Calculated properties

When the (11-20) BeCdHgS3 surface (P3m1, trigonal) (7.8 Å film) is calculated with HSE, the average distance from each atom to its closest neighbor is 2.273 Å, the film thickness measured between the outermost atomic centers is 6.628 Å and the minimum distance between any two atoms is 2.029 Å.
When the (11-20) surface of Ba5Sr2 (R-3m) (6.8 Å film) is calculated with SevenNet-0 (machine-learned potential), the γ_surf is 0.05 J m⁻².
When the (110) Al2SiTe surface (I-42d, tetragonal) (18.9 Å film) is calculated with r2SCAN+SOC, the ionization potential is 5.09 eV.
When a neutral vacant Pd site (site 2 of 4) in Mg2TaPd9 (P4/mmm, tetragonal) (24-atom cell) is calculated with MS-PBEl, the mean density of states in a window of roughly ±0.4 eV centred on EF is 0.624 states/eV per atom.
We ran HSE on B4AsP3 (P-43m, cubic) and found that its median photon energy hν for optical transitions is 7.108 eV and its mixing energy relative to BP and BAs in the F-43m structure is 12.73 meV/atom.
When ZrGe2 (P6222) is calculated with r²SCAN, the E_form is -0.51 eV atom⁻¹.
We ran MACE-MPA-0 (machine-learned potential) on the (110) In2Ti2O7 surface (C2/m, monoclinic) (15.6 Å film) and found that its γ_surf is 0.90 J m⁻².
We ran HISS on Hf2Ge (I4/mcm, tetragonal) and found that its mean density of states in a window of roughly ±0.4 eV centred on EF is 0.292 states/eV per atom.
We ran GGA-PBEsol on the (11-20) Na4CdAs2 surface (R-3m, rhombohedral) (10.2 Å film) and found that its ionization potential is 3.64 eV.
We ran AM05 on a substitutional Ga impurity at the In site in PdCu4In (F-43m, cubic) (1 in 4) and found that its mean density of states in a window of roughly ±0.4 eV centred on EF is 0.374 states/eV per atom.
When the (010) MgCdSe2 surface (Cm, monoclinic) (8.5 Å film) is calculated with GGA-PBEsol, the ionization potential is 6.05 eV.
We ran r²SCAN on the (010) V5Ir surface (Cmmm, orthorhombic) (12.5 Å film) and found that its average distance from each atom to its closest neighbor is 2.513 Å, its film thickness measured between the outermost atomic centers is 10.43 Å and its minimum distance between any two atoms is 2.478 Å.
We ran SG4 on Ce2Ru2Al (Cmce) (remark: doubtful: it includes the strain energy of another functional's geometry) and found that its E_form is -0.39 eV atom⁻¹.
We ran HSE on a neutral Y-on-Al antisite in Y3FeAl3Sn2 (P-62m) (27-atom cell, from the pure elements) (remark: doubtful: it includes the strain energy of another functional's geometry) and found that its formation energy is 1.25 eV.
We ran r2SCAN+SOC on the (11-20) surface of HfTaSi2C4 (P3m1) (8.1 Å film) and found that its mean density of states in a window of roughly ±0.2 eV centred on EF is 0.132 states/eV per atom.
We ran r2SCAN+D3(BJ)-ATM on the (010) TiSi3C4 surface (Cm, monoclinic) (7.8 Å film) and found that its γ_surf is 2.47 J m⁻².
We ran DFT-LDA on a substitutional Li impurity at the Ru site in Ru2Al3 (I4/mmm, tetragonal) (5.56% Li) and found that its mean density of states in a window of roughly ±0.4 eV centred on EF is 0.320 states/eV per atom.
When a neutral vacant Ir site in IrPt (P4/nmm, tetragonal) (32-atom cell, Pt-rich) is calculated with r2SCAN+D3(BJ)-ATM+SOC (remark: doubtful: it includes the strain energy of another functional's geometry), the formation energy is 1.10 eV.
When a substitutional Sn impurity at the Ga site (site 1 of 3) in Sr2Au3CuGa4 (C222, orthorhombic) (1 in 12) is calculated with r²SCAN, the unit-cell edge length a is 6.277 Å, the unit-cell parameter b is 6.322 Å, the cell parameter along the c axis is 10.61 Å, the mean dopant-site bond length (CN = 4) is 2.773 Å and the lattice volume change on a per-atom basis is 1.301 %.
When SiGe3S4Se4 (P1) is calculated with rev-vdW-DF2 (remark: doubtful), the directional harmonic mean hole mass ⟨1/mh*⟩⁻¹ is 1.192 m_0.
We ran SevenNet-l3i5 (machine-learned potential) on a neutral vacant Zn site in Mg7Zn (P3m1, trigonal) (72-atom cell, Mg-rich) and found that its formation energy is 0.71 eV.
When the (100) BaH2TeO2F4 surface (Pmn21, orthorhombic) (12.3 Å film) is calculated with r2SCAN+D3(BJ)-ATM, the ionization potential is 7.18 eV.
We ran HSE on SrCa5Pt3Li3 (Cm) and found that its calculated energy band gap is 0.00 eV.
When the (11-20) MgB surface (R-3m, rhombohedral) (4.7 Å film) is calculated with vdW-DF3-opt1, the electron work function is 3.92 eV.
We ran r²SCAN on V substituting for Hf in HfNb3WC5 (R3m) (1 in 4) (remark: doubtful: the cells may differ in a second way, such as a distortion that only some of them made, so their differences needn't come from the stated change) and found that its substitution energy E_sub is 1.67 eV.
We ran GGA-PBEsol on a substitutional Ge impurity at the In site in Ce2Pd2In (P4/mbm, tetragonal) (1 in 6) (remark: doubtful) and found that its total spin magnetic moment of the cell is 0.012 μB.
When K4Zn2PbSn (Amm2, orthorhombic) is calculated with HSE12s, the calculated energy band gap is 0.48 eV.
When wurtzite InAs (P63mc) is calculated with r2SCAN+rVV10, the V/N is 28.1 Å³/atom. Measurements on InAs (F-43m) find a volume of 27.79 Å³/atom (diffraction).
When the (110) surface of HfCoNiGa (F-43m) (6.3 Å film) is calculated with HSE, the net magnetization is 0.28 μB/atom.
When MnGaAl2 (I4/mmm, tetragonal) is calculated with GGA-PBEsol, the mean density of states in a window of roughly ±0.2 eV centred on EF is 0.363 states/eV per atom, the average electron speed at the Fermi level is 3.829 10⁵ m/s, the DOS spin polarization near EF is 34.99 % and the maximum local spin moment is 1.915 μB.
When a substitutional Te impurity at the Se site in YTlSSe (P63mc, hexagonal) (1 in 8) is calculated with MS1 (remark: doubtful: it includes the strain energy of another functional's geometry), the substitution energy E_sub is 0.80 eV.
We ran PBEsol+D3(BJ) on a substitutional N impurity at the O site in lanthanum sesquioxide (La2O3) (R-3c, rhombohedral) (1 in 18) and found that its total spin magnetic moment of the cell is 1 μB and its maximum local spin moment is 0.677 μB.